Computed values

As measured, unstrained FeC2N2S2 (C2/m) has an ordered moment of 4.95 μB (for Fe, 10 K, neutron powder diffraction). FeC2N2S2 (P-1) (-0.8% biaxial strain in the (001) plane) was studied in rVV10, where its maximum local spin moment equals 1.554 μB, its total energy per atom referenced to zero strain equals 0.709 meV per atom and its ⟨σ∥⟩ (tension positive) equals -0.930 GPa.

MoSnMn2O7 (Cm) (+2% biaxial strain in the (001) plane, other dimensions held) was studied in LDA, where its maximum local spin moment equals 4.243 μB, its total energy per atom referenced to zero strain equals 7.318 meV per atom and its ⟨σ∥⟩ (tension positive) equals 4.557 GPa.

Within HSE06, VHf2Se6 (P-3m1) is found to have a maximum local spin moment of 1.432 μB.

Ni3Fe9O16 (Pmm2) was studied in PBE+U, where its maximum local spin moment equals 4.290 μB.

Experiment gives Fe3PO7 (R3m) an ordered moment of 4.14 μB (rhombohedral, for Fe, neutron powder diffraction). Within PBE, grattarolaite (Fe3PO7) (R3m) is found to have a maximum local spin moment of 4.050 μB.

When unstrained Mn2Sr2O5 (Pbam) is measured, the ordered moment is 3.44 μB (for Mn, 20 K, neutron powder diffraction). Mn2Sr2O5 (Pbam) (+1.5% biaxial strain in the (010) plane, other dimensions held) was studied in PBEsol (remark: not the ground state), where its maximum local spin moment equals 3.455 μB, its total energy per atom referenced to zero strain equals 4.954 meV per atom and its ⟨σ∥⟩ (tension positive) equals 4.300 GPa.

When Al2MnO4 (Fd-3m) is measured, the ordered moment is 3.3 μB (spinel, for Mn, neutron diffraction). Within optB86b-vdW+U, Al2MnO4 spinel (Fd-3m) is found to have a maximum local spin moment of 4.560 μB.

Within LDA, rutile-type VF2 (+1% biaxial strain in the (001) plane) is found to have a maximum local spin moment of 3.036 μB, a total energy per atom referenced to zero strain of 1.182 meV per atom and a ⟨σ∥⟩ (tension positive) of 1.609 GPa.

Ni3FeSr6O12 (R32) was studied in r²SCAN, where its maximum local spin moment equals 4.050 μB.

VNb3Se4Te4 (P3m1) (+1% biaxial strain in the (10-10) plane) was studied in PBE+D3(BJ), where its maximum local spin moment equals 0.781 μB, its total energy per atom referenced to zero strain equals 1.132 meV per atom and its ⟨σ∥⟩ (tension positive) equals 0.918 GPa.

Within r²SCAN, PrLaCl6 (P-6) (+2.4% biaxial strain in the (0001) plane) is found to have a maximum local spin moment of 1.856 μB.

Within PBE+U, BaCa3Mn4F16 (Cm) is found to have a maximum local spin moment of 4.670 μB.

Al8EuCa (Cmmm) was studied in PBE+U, where its maximum local spin moment equals 6.848 μB.

Li4MnB2O6 (Pnnm) was studied in PBE+U, where its maximum local spin moment equals 4.650 μB.

Li4CuCoO4 (P2/m) was studied in PBE, where its maximum local spin moment equals 0.979 μB.

Co3Ti3Ge2Si (P-62m) (-1% biaxial strain in the (0001) plane) was studied in PBEsol, where its maximum local spin moment equals 0.000 μB, its total energy per atom referenced to zero strain equals 2.370 meV per atom and its ⟨σ∥⟩ (tension positive) equals -2.869 GPa.

MnMgTe2 (P-4m2) (+1.2% uniaxial strain along [001]) was studied in r2SCANh, where its maximum local spin moment equals 4.450 μB.

VMoSe4 (P-6m2) was studied in PBE, where its maximum local spin moment equals 1.272 μB.

Within PBE, Ni21B6Pb2 (Fm-3m) is found to have a maximum local spin moment of 0.230 μB.

GaPd2Eu (Pnma) was studied in PBE+U, where its maximum local spin moment equals 6.720 μB.

Measurements on NiF2 (P42/mnm) find an ordered moment of 1.99 μB (for Ni, at a low temperature). rutile NiF2 (P4_2/mnm) was studied in PBEsol+U, where its maximum local spin moment equals 1.811 μB.

Within r²SCAN, GaInCo4O7 (P6_3/mmc) is found to have a maximum local spin moment of 2.620 μB.

When unstrained KFeSe2 (C2/c) is measured, the ordered moment is 3 μB (for Fe, give or take 0.2). Within LDA, KFeSe2 (C2/c) (+2% biaxial strain in the (001) plane) is found to have a maximum local spin moment of 2.876 μB.

GdBaBr5 (C2/c) was studied in PBE+U, where its maximum local spin moment equals 6.860 μB.